Simulation summary

GGA-PBEsol gives ordered Sc0.5Al0.5N (P4/mmm) (uniaxial strain ε = +2% along [100]) (remark: without LO-TO splitting) a top zone-centre optical mode of 639 1/cm.
GGA-PBEsol gives CrMnSi2 (P21) a net spin moment of 0.49 μB per atom.
GGA-PBE gives MgSrCl4 (Cmc21) a mass density of 2.694 g/cm^3, an average nearest-neighbor distance of 2.590 angstrom, an a-axis lattice constant of 4.916 angstrom, a b-axis lattice constant of 18.53 angstrom, a lattice constant c of 6.864 angstrom and an average Cl-site bond length (first coordination sphere) of 2.510 angstrom.
HSE06@PBE predicts that akimotoite (MgSiO3) (R-3) has a theoretical smallest valence-to-conduction band gap at the same k-point of 7.746 eV. When MgSiO3 (enstatite, Pbca) is measured, the band gap is 8.8 eV (300 K, normal-incidence specular reflectance).
GGA-PBEsol predicts that B2 PdMn (Pm-3m) (remark: not the ground state) has a cell volume per atom of 14.5 Å³/atom. Experiment gives it a volume of 15.63 Å³/atom (diffraction).
PET-OMat-S (machine-learned potential) predicts that FeNiS2 (Fd-3m) has a bulk modulus K of 112 GPa.
PET-MAD-S 1.6 (machine-learned potential) gives B2 RuAl a longitudinal sound velocity v_l (polycrystalline) of 6.546 km/s, a polycrystalline transverse sound velocity of 3.666 km/s and a Debye temperature (elastic) of 513.5 K.
GGA-PBE gives ordered MnSe0.5Te0.5 (P-6m2) (under biaxial strain of -2.4% in the (0001) plane) a cell volume per atom of 20.5 Å³/atom.